Simulation summary

Sb2 Se3 (space group P3̄m1) by HSE06+D3 → calculated direct band gap 0.22 eV, calculated E_gap with SO coupling 0.08 eV, theoretical density 6.13 g/cm^3, E_hull (compound itself excluded from the hull) 31 meV/atom [experiment: Sb2 Se3 (orthorhombic, Pnma): smallest direct gap = 1.17 eV (298 K), band gap = 1.2 eV, density = 5.8 g/cm³]
Cr1 Nb1 O4 (space group Cmmm) by r2SCAN → calculated direct band gap 0.71 eV [experiment: Cr1 Nb1 O4 (alloy, P42/mnm): band gap = 2.39 eV (UV-vis diffuse reflectance)]